Calculated properties

Within HSE06, Nb$_{3}$BrCl$_{6}$ (I4/mmm, #139) is found to have a computed band-gap energy of 0.94 eV.
YNbN$_{2}$ (P6$_{3}$/mmc, #194) was studied in PBE, where its V/N equals 12.2 Å³/atom.
Within ΔSCF with r²SCAN (spin-purified singlet), C-doped h-BN under an applied strain of (−0.5, +2)% with dopants on B sites (0,0), (0,1), (1,0), (1,1) and N sites (0,-1), (0,0), (1,-1), (1,0) is found to have a ZPL energy of 1.859 eV.
Ge, doped with 10^20.02 cm⁻³ Ga, grown at 850 °C was studied in our DFT code (r²SCAN) (remark: an upper limit), where its base-10 logarithm of the compensating charge per cubic centimeter equals 12.
Within r²SCAN+rVV10, the (10-12) surface of TlZrTeSe (P3m1) (remark: perhaps lowered by a distortion) is found to have an E$_{surf}$ of 0.34 J/m^2.
Within r²SCAN+U, Sr$_{2}$NiO$_{3}$ (Immm, #71) is found to have a V/N of 14.1 Å³/atom.
Within r2SCAN, BaSrScAlPo$_{5}$ (Cmc2$_{1}$, #36) is found to have a volumetric mass density of 6.80 g/cm3, an energy relative to the most stable decomposition products of 24 meV per atom and a cohesive energy of 3.69 eV atom⁻¹.
NbC on nitride planes Al·Al·Al·Al·Al·Al·Al·Al·Al·Al·Al on GaN at −2.3% strain, In in channel plane 3 was studied in our DFT code (LDA) (remark: planes in order from the GaN), where its carrier density per unit area equals 17.7 10¹²/cm², its average Φ$_{B}$ equals 2.29 eV, its smallest out-of-plane buckling of a nitride atomic layer equals 0.58 Å, its two-dimensional electron gas (2DEG) depth equals 5.63 Å and its subband splitting energy equals 1.20 eV.
Within r2SCAN, Ba$_{2}$CaBiO$_{6}$ (Fm-3m, #225) is found to have a largest atomic magnetic moment of 0.17 μ_B, a magnetization of 0.07 T, an absolute DOS spin polarization at E$_{F}$ of 100 % and a min(E$_{non}$-FM) − E$_{FM}$ of 9.2 meV per magnetic atom.
Within r²SCAN, with faces that a learned potential relaxed and DFT didn't, Ti$_{2}$Au$_{2}$C (P-3m1, #164) (face: (0 0 1)) is found to have an E$_{form}$ of a 5 nm particle from MLFF-relaxed slabs not re-relaxed in DFT of -0.439 eV atom⁻¹.
Within VASP (PBE), the Ga$_{2}$AsSb/GaIn$_{3}$As$_{4}$ heterostructure with a cation-first interface and +0.6% strain in GaIn$_{3}$As$_{4}$ (remark: positive if it keeps its carrier in the second material) is found to have a VBM offset of -0.361 eV and a conduction band discontinuity of 0.217 eV.
Within learned potential, on a structure that it relaxed and DFT didn't, L21 TbCu₂In(110) surface is found to have a hydrogen adatom adsorption energy E$_{ad}$ predicted by an ML potential on its own relaxed structure of -0.87 eV, a ΔE$_{ads}$ of CH$_{3}$ (ML potential for both geometry optimisation and energy) of -0.03 eV and an adsorption energy difference E$_{ads}$(H) − E$_{ads}$(CH$_{3}$) from MLIP relaxations of -0.84 eV.
the CH$_{2}$-bridged silicon dimer terminated by NC (left) and NH$_{2}$ (right) at a strain of −2% was studied in r²SCAN ΔSCF with a full core hole, where its Si 2p XPS shift of the right-hand atom equals 0.57 eV.
Within PBEsol, the La/3-layer MgS/InP(110) stack is found to have a work per unit area to separate the interface into two free surfaces of 1.20 J/m^2.
cubic GaN, doped with 10^16.2 cm⁻³ Mg and 10^18.7 cm⁻³ Ge, grown at 1400 °C with anion share 1 and 10^0 bar of hydrogen, annealed at 800 °C was studied in VASP (PBEsol with hybrid band edges) (remark: hydrogen from H2 or its compound with the anion, whichever gives it the lower chemical potential), where its acceptor ionization energy equals 0.127 eV.
TbNi₂B₆ (Cmmm) was studied in PBEsol, where its volumetric mass density equals 7.04 g/cm3 and its density of states at the Fermi level equals 0.22 per eV per atom.
HfO2: monoclinic HfO2 with 1 C, 1 F and 3 H added, and 1 O removed, structure db9967 was studied in r2SCAN, where its ΔE vs. initial structure equals -4.48 eV.
Within r2SCAN, CuAuO$_{2}$ (C2/m, #12) (remark: the magnetic order is undecided) is found to have a magnetization M of 0.07 μB per atom.
the AlIn$_{3}$As$_{2}$Sb$_{2}$/InAs heterostructure with a cation-first interface and −1% strain in InAs was studied in PBEsol, where its absolute strain in the barrier layer equals 2.90 %.
Within evGW0 from PBE, K$_{2}$HgCl$_{2}$F$_{2}$ (I4/mmm, #139) is found to have an evGW0 direct band gap of 6.04 eV.
LaAlSi (I4$_{1}$md, #109) was studied in r2SCAN, where its magnetization M equals 0.00 μB per atom.
Within HSE06+D3, Be2Al3As3I4 (C2) is found to have a magnetization M of 0.00 μB per atom.
The (100) surface of Th2Al2C3 (Pnnm) was studied in r²SCAN+rVV10, where its work function φ equals 3.46 eV.
LaTaO$_{4}$ (I4$_{1}$/a, #88) was studied in r2SCAN, where its volumetric mass density equals 7.51 g/cm3 and its cohesive energy equals 7.36 eV atom⁻¹.
PrZrN$_{2}$ (R-3m, #166) was studied in r2SCAN, where its shear modulus μ equals 129 GPa and its Young's modulus equals 318 GPa.
CaSn$_{3}$ (Pm-3m, #221) was studied in r²SCAN+rVV10, where its V/N equals 26.2 Å³/atom. Experimentally, it has a volume of 26.49 Å³/atom (diffraction).
Ge(iPr)Cl2(N(C(C)C)C(C)CF), 400 °C was studied in B3LYP-D3(BJ) saddle energies with OrbMol vibrations in transition-state theory, where its base-10 logarithm of the selectivity for oxide equals 0.10.
Within our DFT code (PBEsol), TiN: the TiN(001) surface with 2 Al added and 1 N removed, structure eafd1e is found to have a ΔE vs. initial structure of 0.56 eV.
Within r2SCAN, the (210) face of LiCaAu (F-43m, #216) (remark: perhaps lowered by a distortion) is found to have an E$_{surf}$ of 0.62 J/m^2.
Within PBE bands corrected to HSE06 with PBE electron-phonon scattering, in energy-diffusion and device equations, 10 µm of 3C-SiC, doped to 1e16 cm⁻³ is found to have a V$_{BR}$ of 472 V.
Se on Br's site in CuBeBr3 (Pmna) was studied in the study of a defect (r²SCAN+rVV10, against HSE06's band edges), where its ΔE$_{f}$ of the defect at midgap under optimal growth conditions for its formation equals 0.00 eV, its photon energy at the acceptor emission maximum equals 1.63 eV and its classical barrier for nonradiative carrier capture equals 3.20 eV.
Within evGW0, Li$_{2}$SiO$_{3}$ (Cmc2$_{1}$, #36) is found to have a computed band-gap energy of 9.28 eV.